DFT results

We ran PBEsol on FeCo2 (space group C2/m) (uniaxially strained by -1.5% along [001]) and found that its density of states within about 0.2 eV of the Fermi level is 0.928 states/eV per atom, its spin polarisation near the Fermi level is -45.72 %, its largest spin moment on one atom is 2.436 μB, its energy relative to the unstrained cell is 2.250 meV/atom and its uniaxial stress, positive in tension is -4.642 GPa. When MnRu2Co (space group Imm2) is calculated with PBE, the density of states within about 0.2 eV of the Fermi level is 1.186 states/eV per atom, the mean Fermi velocity is 2.598 10⁵ m/s, the spin polarisation near the Fermi level is 4.14 % and the largest spin moment on one atom is 2.687 μB. We ran PBE on AuPdPtSn (space group F-43m) (cell parameters taken from AuCuPtSn) and found that its density of states within about 0.2 eV of the Fermi level is 0.398 states/eV per atom and its mean Fermi velocity is 9.368 10⁵ m/s. We ran PBE on Ru5Ni3Ag2 (space group Cmmm) (on the lattice of Ru5Pt3Ag2) and found that its density of states within about 0.2 eV of the Fermi level is 1.588 states/eV per atom. We ran PBEsol on lead ferrotantalate (space group P4/mmm) (+2.4% biaxial strain parallel to (001), zero out-of-plane strain) (remark: not the ground state) and found that its density of states within about 0.2 eV of the Fermi level is 0.293 states/eV per atom, its spin polarisation near the Fermi level is -44.58 %, its largest spin moment on one atom is 3.239 μB and its mean in-plane stress, positive in tension is 8.675 GPa. In experiments on unstrained Pb2FeTaO6 (alloy, R3m), the ordered moment is 3.08 μB (for Fe, 10 K, neutron powder diffraction). When monoclinic barium bismuth oxide (space group C2/m) (+1% biaxial strain parallel to (100)) is calculated with PBE+D3(BJ), the density of states within about 0.2 eV of the Fermi level is 0.047 states/eV per atom, the energy relative to the unstrained cell is 2.321 meV/atom and the mean in-plane stress, positive in tension is 2.135 GPa. We ran PBE on BaTaO3 (space group Pm-3m) and found that its density of states within about 0.2 eV of the Fermi level is 0.244 states/eV per atom, its shear modulus (Hill average) is 92.86 GPa, its Young's modulus (Hill average) is 237.2 GPa, its elastic constant C11 is 340.4 GPa, its elastic constant C12 is 96.06 GPa and its elastic constant C44 is 77.20 GPa. We ran PBE on Hf3TiVN5 (space group Imm2) (uniaxial strain ∥ [010]: +2%, transverse dimensions constant) (remark: doubtful) and found that its density of states within about 0.2 eV of the Fermi level is 0.568 states/eV per atom, its energy relative to the unstrained cell is 6.898 meV/atom and its uniaxial stress, positive in tension is 9.917 GPa.